Computed values

With r2SCAN+D3(BJ)+SOC, we obtain for body-centered cubic K a bulk modulus K of 4 GPa. In the lab, it shows a bulk modulus of 3.33 GPa (cubic, 298 K).
Calculations on rock-salt CdTe with PET-OMat-S (machine-learned potential) yield an average volume per atom of 29 A^3/atom. When CdTe (F-43m) is measured, the volume is 34.01 Å³/atom (diffraction).
Calculations on tetragonal BaMn2Sb2 (I4/mmm) with SCAN (remark: not the ground state) yield a total magnetic moment per atom of 1.7 μ_B/atom.
Calculations on rhombohedral KNbO3 with PBE yield a static dielectric constant of 28. Experimentally, KNbO3 (perovskite, Amm2) has a static permittivity of 700 (298 K).
With PBE, we obtain for monoclinic ZrHf2N4 (Pm) a theoretical electronic band gap of 2.2 eV.
With revPBE, we obtain for Ba2ZrPbO6 (P4/mmm) (remark: doubtful: it includes the strain energy of another functional's geometry) a ΔH_f of -2.4 eV atom⁻¹.
Calculations on orthorhombic ordered W0.5Mo0.5O3 (Cmm2) (-1% uniaxial deformation along [100]) with vdW-DF-C09 yield a theoretical direct band gap of 0.907 eV.
Calculations on rhombohedral ScBi2SbSe6 (R3m) with PBE+D3(BJ) yield a directionally averaged hole effective mass (harmonic mean) of 0.282 m_e.
With PBEsol, we obtain for CsPbBr2I (P4/mmm) (-0.8% biaxial strain in the (100) plane) an average volume per atom of 43 A^3/atom.
Calculations on monoclinic ordered W0.25Mo0.75O3 (Pm) with rVV10 yield an a of 3.906 Å, a b of 3.731 Å, a lattice parameter c of 14.15 Å, a ρ_calc of 5.342 g/cm^3, an average nearest-neighbor distance of 1.784 Å and a ∠(a, c) of the conventional cell of 90.08 deg.
With MACE-MPA-0 (machine-learned potential), we obtain for orthorhombic ordered Hf0.2Ti0.8N (Immm) an average volume per atom of 10 A^3/atom.
Calculations on rhombohedral Y2ScInN4 (R3m) with PET-OMat-S (machine-learned potential) yield a C44 of 80.37 GPa.
Calculations on monoclinic Pb4SSeTe2 (P2/m) with r2SCAN (remark: doubtful: it includes the strain energy of another functional's geometry) yield a ΔH_f of -0.6 eV atom⁻¹.
With PBEsol, we obtain for orthorhombic MgGeSb2 (Pna21) ((001) plane strained biaxially by -0.5%) an a of 7.567 Å, a b of 8.967 Å, a lattice parameter c of 7.315 Å, a ρ_calc of 4.556 g/cm^3, an average nearest-neighbor distance of 2.670 Å and a shortest Ge–neighbor distance in the first coordination shell of 2.626 Å.
With MACE-MPA-0 (machine-learned potential), we obtain for Cs2AgInCl6 double perovskite (Fm-3m) (remark: without LO-TO splitting) an ω_max(Γ) of 266 cm^-1. Experiment gives it a highest zone-centre phonon of 298 cm⁻¹ (powder, Raman spectroscopy).
With PBEsol, we obtain for SnGe4Te5 (R3m) an a of 4.214 Å, a lattice parameter c of 52.94 Å, a ρ_calc of 6.409 g/cm^3 and an average nearest-neighbor distance of 2.879 Å.